PtHg2 (space group P4/mmm) was studied in a Pourbaix diagram (r2SCAN, with tabulated energies of ions and oxides), where its mole fraction of constituent elements other than O and H leached or evolved as gas at 0.8 V, pH 1 equals 0.00 %, its volume ratio of oxygen-containing solid products to the parent phase at pH 1 and 0.8 V equals 0.0 and its thermodynamic driving force for aqueous decomposition at pH 1 and a potential of 0.8 V equals 0.02 eV per atom. L11 PtCu (space group R-3m, no. 166) was studied in a Pourbaix diagram (r2SCAN, with tabulated energies of ions and oxides), where its mole fraction of constituent elements other than O and H leached or evolved as gas at 0.8 V, pH 1 equals 50 %, its volume ratio of oxygen-containing solid products to the parent phase at pH 1 and 0.8 V equals 0.0 and its thermodynamic driving force for aqueous decomposition at pH 1 and a potential of 0.8 V equals 0.39 eV per atom.